r²SCAN gives GeTe (R-3m) a bulk elastic modulus of 21 GPa. In experiments on GeTe (R3m), the bulk modulus is 36.7 GPa (resonant ultrasound spectroscopy at room temperature).